First-principles data

According to r2SCAN+rVV10, K2VO2N (Cmce) has a cell volume per atom of 17 Å3/atom.
At the phonons alone in r2SCAN, at 300 K level, CsPd2Sb2 (C2/m) shows an electron MFP at 300 K from r²SCAN of 6.5 nm.
At the r2SCAN+rVV10 level, Ca2H3Br (P-3m1) shows an effective mass of electrons of 0.69 m₀.
According to r2SCAN+rVV10, Bi$_2$Te$_2$S (R3m, No. 160) has a cell volume per atom of 32 Å3/atom. Experimentally, Bi2Te2S (R-3m) has a volume of 32.29 Å³/atom (diffraction).